Simulation summary

crystal & symmetry & case & measured & functional & remark & mean atomic volume [Å³/atom] \\
\hline
Se$_{4}$SnTi & P-3m1 & - & - & rev-vdW-DF2 & - & 24 \\
MnNi$_{6}$Pt & Fm-3m & +1.2% biaxial strain in the (111) plane & - & PBEsol & - & 12 \\
MoS$_{2}$Se$_{2}$W & P3m1 & -0.75% biaxial strain in the (0001) plane & - & PBE+D3(BJ) & - & 18 \\
ordered In$_{0.25}$Ga$_{0.75}$Sb & Pm & - & - & PET-MAD-S 1.6 (machine-learned potential) & - & 30 \\
indium suboxide (In$_{2}$O) & Pn-3m & - & - & r2SCAN & - & 21 \\
Li$_{3}$Ni$_{2}$O$_{6}$Sb & C2/c & - & Li3Ni2O6Sb (C2/m): volume 9.40 Å³/atom (298 K, diffraction) & MACE-MPA-0 (machine-learned potential) & - & 10 \\
tin monosulfide (SnS) & Imm2 & +1.2% biaxial strain in the (010) plane & unstrained SnS (Pnma): volume 24.19 Å³/atom (diffraction) & rev-vdW-DF2 & - & 25 \\
ordered Sn$_{0.125}$Si$_{0.375}$Ge$_{0.5}$ & Amm2 & -2.4% biaxial strain in the (010) plane & - & MACE-MPA-0 (machine-learned potential) & - & 23 \\
Ag$_{2}$BaO$_{2}$ & I4$_{1}$/amd & - & - & PBEsol & - & 18 \\
CuHf$_{5}$Sn$_{3}$ & P6$_{3}$/mcm & +2% biaxial strain in the (0001) plane & - & r2SCAN & - & 21 \\
zinc-blende FeN & F-43m & at 3 GPa & FeN (F-43m) at ambient pressure: volume 9.99 Å³/atom (diffraction) & MACE-MPA-0 (machine-learned potential) & - & 9 \\
Sn7C & Amm2 & - & - & PBE+SOC & - & 32 \\
NiP$_{2}$V$_{3}$ & Pm & - & - & PBE & - & 12 \\
SrZn2Ge2 & I4/mmm & +2% uniaxial strain along [100] & - & PBEsol & - & 20 \\
C$_{2}$Si & P3m1 & - & - & non-SCC DFTB (tight binding) & - & 9 \\
O$_{6}$Pb$_{2}$SnTi & Pmm2 & - & - & PBEsol & - & 13 \\
sodium thioarsenate (Na$_{3}$AsS$_{4}$) & I-43m & - & - & LDA & - & 20 \\
Al$_{3}$C$_{3}$In & P-6m2 & +1% uniaxial strain along [0001] & - & LDA & - & 13 \\
GeS$_{4}$SbY & I-4m2 & - & - & RPBE & - & 25 \\
AlGa$_{2}$O$_{6}$Sc & R3 & - & - & PBE & - & 10 \\
WC-type vanadium nitride & - & at 9 GPa & VN (Fm-3m) at ambient pressure: volume 8.79 Å³/atom (diffraction) & PBEsol & - & 8 \\
Ge$_{3}$LiP$_{3}$ & Pmc2$_{1}$ & - & - & PBE & - & 21 \\
Ge$_{2}$MgO$_{6}$Zn & R3 & - & - & LDA & - & 10 \\
NbS$_{4}$W & P-6m2 & - & - & PBE+D3(BJ) & - & 18 \\
AsB$_{2}$N & P-4m2 & - & - & MACE-MPA-0+D3(BJ) (machine-learned potential) & doubtful: it relaxed to a cell whose proportions differ from the given one's by over 8% & 9 \\
In3Ga2Sb5 & Cm & +1.2% uniaxial strain along [100] & - & PBEsol & - & 32 \\
AgCuO & Cmme & +2% uniaxial strain along [001] & - & PBEsol & - & 15 \\
Al$_{2}$CFe$_{6}$ & P4/mmm & - & - & PBEsol & - & 11 \\
KO$_{12}$P$_{3}$Sn$_{4}$ & R3c & -1.2% biaxial strain in the (0001) plane & unstrained KO12P3Sn4 (R3c): volume 16.74 Å³/atom (293 K, diffraction) & PBE & - & 18 \\
B2 AuY & Pm-3m & - & volume 22.54 Å³/atom (diffraction) & PBE & - & 23 \\
Heusler Ag$_{2}$LiSn & - & - & volume 17.90 Å³/atom (293 K, diffraction) & PET-MAD-S 1.6 (machine-learned potential) & - & 18 \\
Ca3Mn2O7 & Cmcm & -3.6% uniaxial strain along [001] & unstrained Ca3Mn2O7 (Cmcm): volume 11.21 Å³/atom (diffraction) & MACE-MPA-0+D3(BJ) (machine-learned potential) & - & 11 \\